Calculated properties

r²SCAN predicts that Cu4O3 (space group I41/amd) has an E_form of -0.65 eV per atom.

r²SCAN gives YMn2Ge2 (space group I4/mmm) a volumetric mass density of 6.31 g cm⁻³ and an atomisation energy per atom of 4.26 eV per atom. As measured, YMn2Ge2 (I4/mmm) has a density of 6.63 g/cm³ (ThCr2Si2 type, powder, 293 K, from lattice constants, neutron diffraction).

r²SCAN gives monoclinic Mg₈V₅O₁₆ (space group C2/m, no. 12) a net magnetization of 0.00 Bohr magnetons per atom.

r²SCAN predicts that orthorhombic AcIr (space group Cmcm, no. 63) has a B0 of 79 GPa.

HSE06 gives orthorhombic Ti₂VO₄ (space group Fdd2, no. 43) a largest atom-resolved magnetic moment of 2.07 Bohr magnetons and a volume magnetization μ0M of 0.77 T.

r²SCAN+DMFT at 600 K predicts that cubic BaNbO₃ has a magnetic-ion contribution to the states at the poorer edge of the DMFT gap (0 if there is no gap or a wide band sets it) of 0.00 %.

r²SCAN gives tetragonal ZrPd₁₅In₄ (space group P4/mmm, no. 123) a net magnetization of 0.00 Bohr magnetons per atom.

derived from r²SCAN and from the RPA on formation and cohesion (on r²SCAN's orbitals) gives Hf4C3 (space group R-3m) a RPA–DFT formation energy discrepancy of 0.031 eV per atom.

r²SCAN+U predicts that CsFeF3 (space group C2/c) has a largest atom-resolved magnetic moment of 3.46 Bohr magnetons, a volume magnetization μ0M of 0.19 T and a magnetic energy difference ΔE = E_other − EFM (lowest-energy other order) of -18 meV per magnetic atom. Measurements on CsFeF3 (6H, P63/mmc) find a saturation moment per atom of 0.262 μB.

HSE06 gives trigonal Sr₃ZnTa₂O₉ (space group P-3m1, no. 164) a theoretical direct band gap of 5.29 eV.

HSE06 predicts that tetragonal AgZn₂GaS₄ (space group I-4, no. 82) has a theoretical band-gap energy of 2.49 eV.

r²SCAN+U predicts that monoclinic NiGeO₂ (space group P2₁/c, no. 14) has an energy gain ΔE of the spin-spiral (SS) state vs. the lowest collinear state of 0.0 meV per magnetic atom, a spin rotation per unit length along the spiral propagation direction of 0 ° per nm, a departure from collinearity between the closest mutually rotated neighbouring moments in the spiral of 0.00 degrees and a portion of the energy cost of twisting the magnetic order offset by frustrated couplings of 30 %.

r²SCAN gives trigonal BaSb₂O₆ (space group P-31m, no. 162) a volume of 15.8 Å^3/atom. Experimentally, it has a volume of 15.59 Å³/atom (294 K, diffraction).

r²SCAN+U gives monoclinic IrVO₅ (space group C2/c, no. 15) a net magnetization of 0.00 Bohr magnetons per atom.

r²SCAN+U predicts that cubic Rb₂LiFeF₆ (space group Fm-3m, no. 225) has a net magnetization of 0.00 Bohr magnetons per atom.

r²SCAN+U gives colquiriite-type LiCaCrF₆ (remark: the magnetic order is undecided) a net magnetization of 0.33 Bohr magnetons per atom.